Q: What does PBE give for Ag2Cu3Cl4Br [No. 160]?
A: The volume per atom is 23.1 Å^3/atom.

Task: estimate the MACE-MPA-0 (machine-learned potential) result for CsKGe2Cl6 [P4/mmm].
Answer: volume per atom 30.0 Å^3/atom

Task: estimate the PET-OMat-S+D3(BJ) (machine-learned potential) result for Pb2CaI6 [No. 156].
Answer: volume per atom 41.0 Å^3/atom

Task: estimate the SevenNet-0 (machine-learned potential) result for Hf2SnGeO8 [No. 10].
Answer: volume per atom 11.9 Å^3/atom

Task: estimate the r²SCAN result for stannite Cu2ZnSiTe4 [No. 121].
Answer: volume per atom 26.6 Å^3/atom

Q: What does PET-OMat-S (machine-learned potential) give for CdZnO2 [P3m1]?
A: The volume per atom is 14.6 Å^3/atom.

Measurements on SiO2 (P3221) find a volume of 12.55 Å³/atom (diffraction).
Q: What does rigid-ion Morse (force field) give for alpha-quartz SiO2 [P3221]?
A: The volume per atom is 12.7 Å^3/atom.

Q: What does PET-OMat-S (machine-learned potential) give for MgO2 [I41/amd]?
A: The volume per atom is 13.0 Å^3/atom.

Q: What does PBE give for Pb2RuSnO6 [No. 25]?
A: The volume per atom is 13.6 Å^3/atom.

Q: What does PET-OMat-S (machine-learned potential) give for FeCo2Sn3 [No. 65] (uniaxially strained by +0.5% along [100])?
A: The volume per atom is 17.6 Å^3/atom.

Q: What does PBEsol give for PtCuTi [No. 216]?
A: The volume per atom is 15.9 Å^3/atom.

Experimentally, Ag3Sn (Pmmn) at ambient pressure has a volume of 18.49 Å³/atom (diffraction).
Q: What does r²SCAN give for Ag3Sn [No. 187] (under an applied pressure of 7.5 GPa)?
A: The volume per atom is 18.1 Å^3/atom.

Task: estimate the MACE-MPA-0 (machine-learned potential) result for CdCuAl4O8 [F-43m].
Answer: volume per atom 10.3 Å^3/atom

Q: What does PET-MAD-S 1.6 (machine-learned potential) give for Pt4SiPb3 [No. 6] (remark: doubtful: it relaxed to a cell whose proportions differ from the given one's by over 8%)?
A: The volume per atom is 20.8 Å^3/atom.

Task: estimate the PET-OMat-S (machine-learned potential) result for Nb4Te3 [No. 166].
Answer: volume per atom 21.2 Å^3/atom

In experiments on NaYS2 (R-3m), the volume is 22.49 Å³/atom (302 K, diffraction).
Task: estimate the LDA result for NaYS2 [No. 166].
Answer: volume per atom 21.2 Å^3/atom

Q: What does EAM (force field) give for TiCo2Ni [No. 123] ((100) in-plane biaxial strain of +1.6%)?
A: The volume per atom is 12.6 Å^3/atom.

Task: estimate the PBE+U result for Na3V2SbO6 [C2/m].
Answer: volume per atom 11.9 Å^3/atom

Task: estimate the PBEsol+D3(BJ) result for AlBP2 [No. 187] (remark: doubtful: it relaxed to a cell whose proportions differ from the given one's by over 8%).
Answer: volume per atom 17.1 Å^3/atom

Q: What does PBE give for CaMn2PAs [No. 156] (under an applied pressure of 4 GPa)?
A: The volume per atom is 18.3 Å^3/atom.

Q: What does MACE-MPA-0 (machine-learned potential) give for EuNi2As2 [No. 139]?
A: The volume per atom is 17.0 Å^3/atom.

Task: estimate the PBEsol result for PbSrFeBiO6 [F-43m] (at 6 GPa) (remark: not the ground state).
Answer: volume per atom 12.9 Å^3/atom

Task: estimate the PET-OMat-S (machine-learned potential) result for HfTa3C4 [No. 12] ((100) in-plane biaxial strain of -2%).
Answer: volume per atom 11.2 Å^3/atom

Q: What does PBE give for GaSb [No. 123]?
A: The volume per atom is 24.5 Å^3/atom.

Q: What does GFN1-xTB (tight binding) give for InGaAlP3 [P3m1] (-2.25% uniaxial strain along [1-100])?
A: The volume per atom is 22.9 Å^3/atom.

Task: estimate the PET-OMat-S (machine-learned potential) result for NiCu5 [No. 123] (uniaxially strained by +1% along [100]).
Answer: volume per atom 11.6 Å^3/atom

Task: estimate the GFN1-xTB (tight binding) result for Ga4InP4As [No. 160].
Answer: volume per atom 23.2 Å^3/atom

Q: What does vdW-DF-cx give for YPbPTe [P4/mmm]?
A: The volume per atom is 28.2 Å^3/atom.

Task: estimate the MACE-MPA-0 (machine-learned potential) result for KScZr2O6 [No. 38].
Answer: volume per atom 14.8 Å^3/atom

Q: What does PET-OMat-S (machine-learned potential) give for Ba2MnFeO6 [P4/mmm] (+2% biaxial strain in the (001) plane)?
A: The volume per atom is 13.4 Å^3/atom.

Measurements on unstrained ZnSe (P63mc) find a volume of 22.39 Å³/atom (diffraction).
Task: estimate the Stillinger-Weber (force field) result for wurtzite ZnSe [P63mc] (+1% biaxial strain in the (0001) plane).
Answer: volume per atom 23.0 Å^3/atom

Q: What does MACE-MPA-0 (machine-learned potential) give for Zn2AlTaO6 [No. 225]?
A: The volume per atom is 11.2 Å^3/atom.